First-principles data

Q: What does PBEsol give for Zn2Hg2SeS3 (space group P1)?
A: The harmonic average of the effective mass of holes over crystal directions is 0.331 m_0, the polycrystalline shear modulus in the Voigt-Reuss-Hill approximation is 17.19 GPa, the E_Hill is 45.55 GPa, the polycrystalline Poisson's ratio ν (Hill average) is 0.325 and the polycrystalline longitudinal sound velocity is 3.185 km/s.

Task: estimate the r2SCAN result for ScCu3AuSn (space group R3m).
Answer: ΔH_f -0.26 eV per atom

Task: estimate the vdW-DF3-opt2 result for Cu3S2 (space group R32).
Answer: near-Fermi-level density of states (DOS, window half-width ≈ 0.4 eV) 0.728 states/eV per atom

Task: estimate the PBEsol result for LiAgRuH₆ (space group P6̄m2, No. 187) (on the lattice of LiInRuH6).
Answer: theoretical band gap E_g 0.00 eV

Q: What does r2SCAN give for bcc Ta (+2.4% uniaxial strain along [111], other dimensions held)?
A: The room-temperature resistivity is 16.4 uOhm cm.
Experiment gives unstrained Ta (Im-3m) a resistivity of 13.4 μΩ cm (293 K).

Task: estimate the PBEsol result for SrSnSe₂ (space group R3̄m, No. 166) (remark: doubtful).
Answer: ε_∞ (isotropic average) 9.544 and direction-averaged n(0) 3.089

Q: What does DD-r2SCANH give for AgAlGeS4 (space group I-4)?
A: The theoretical band gap E_g is 3.97 eV.

Task: estimate the PET-OMat-S (machine-learned potential) result for Sc₆Ru₂Li₃Ag (space group I4mm, No. 107).
Answer: polycrystalline shear modulus in the Voigt-Reuss-Hill approximation 24.79 GPa, E_Hill 62.86 GPa, Γ-point frequency of the computational cell's topmost phonon branch 355.6 cm⁻¹, enthalpy of mixing ΔH_mix from the P4/mmm end members Sc₃RuAg₂ and Sc₃RuLi₂ -13.99 meV atom⁻¹, polycrystalline Poisson's ratio ν (Hill average) 0.268 and polycrystalline longitudinal sound velocity 4.312 km/s

Q: What does r2SCAN give for WMo₃ (space group Immm, No. 71) (on the lattice of TiMo3)?
A: The theoretical band gap E_g is 0.00 eV.

Task: estimate the WC result for K₂LiAlH₆ (space group Fm3̄m, No. 225) (+1.6% biaxial strain in the (001) plane).
Answer: total energy per atom referenced to zero strain 0.942 meV atom⁻¹ and ⟨σ_∥⟩ (tension positive) 0.934 GPa

Task: estimate the PBEsol result for Lu₃SeS₂ (space group P3̄m1, No. 164).
Answer: B_0 104 GPa

Task: estimate the HSE06 result for SrLaAg2As2 (space group P-3m1).
Answer: theoretical band gap E_g 0.00 eV

Q: What does HSEsol give for wolframite-type NiMoO₄ (+2.4% uniaxial strain along [100]) (remark: not the ground state)?
A: The maximum site-projected spin moment is 1.729 μ_B, the total energy per atom referenced to zero strain is 3.076 meV atom⁻¹ and the uniaxial normal stress (compression negative) is 4.080 GPa.
Measurements on unstrained NiMoO4 (C2/m) find an ordered moment of 1.62 μB (for Ni, 1.5 K, neutron powder diffraction).

Q: What does LDA give for In₄Se₃ (space group R3̄m, No. 166)?
A: The average volume per atom is 24.7 A^3/atom.

Task: estimate the PET-OMat-S (machine-learned potential) result for BaCaCuIn (space group R3m, No. 160).
Answer: B_0 19 GPa

Q: What does PBEsol give for Y2ZnAlC (space group P4/mmm)?
A: The lowest zone-center optical phonon frequency (negative if imaginary) is -56.57 cm⁻¹.

Task: estimate the OFR2 result for HfV2N (space group P4/nmm).
Answer: average volume per atom 12.6 A^3/atom

Q: What does MS0 give for ZnPb₂I₆ (space group C2/m, No. 12)?
A: The harmonic average of the effective mass of holes over crystal directions is 0.781 m_0.

Q: What does PBEsol give for LiH (space group R3m) (-1.5% biaxial strain in the (0001) plane) (remark: without LO-TO splitting)?
A: The highest-frequency Γ mode without LO–TO splitting is 1140 cm⁻¹.
Experiment gives unstrained LiH (Fm-3m) a highest zone-centre phonon of 592 cm⁻¹ (zone-centre TO phonon).

Q: What does r2SCAN+SOC give for Ga₂GeS (space group R3̄m, No. 166)?
A: The near-Fermi-level density of states (DOS, window half-width ≈ 0.2 eV) is 0.374 states/eV per atom and the avg. Fermi velocity v_F is 9.297 10⁵ m/s.

Q: What does PBEsol give for L12 TaRh3 (space group Pm-3m) (-1.2% uniaxial strain along [001])?
A: The average volume per atom is 14.2 A^3/atom.
Experiment gives unstrained TaRh3 (Pm-3m) a volume of 14.38 Å³/atom (diffraction).

Task: estimate the HSE06 result for c-Zr₃N₄ (+1% biaxial strain in the (110) plane, other dimensions held).
Answer: theoretical band gap E_g 1.55 eV
In experiments on unstrained Zr3N4 (cubic Th3P4 type, I-43d), the band gap is 1.6 eV (direct; spectroscopy combined with theory, soft X-ray spectroscopy).

Task: estimate the PBEsol result for InAl2N3 (space group P-3m1) (+3% uniaxial strain along [1-100]).
Answer: lowest zone-center optical phonon frequency (negative if imaginary) 148.5 cm⁻¹, mean κ_lat (T = 300 K) 10.44 W/m-K, lattice thermal conductivity perpendicular to the c axis at 300 K 11.01 W/m-K and direction-averaged lattice contribution to the thermal conductivity at 300 K with every element isotopically pure 10.45 W/m-K

Q: What does SevenNet-0 (machine-learned potential) give for La₇Zn (space group Fm3̄m, No. 225)?
A: The polycrystalline longitudinal sound velocity is 2.260 km/s, the polycrystalline shear wave velocity is 0.771 km/s and the Debye temperature Θ_D from the average sound velocity is 80.47 K.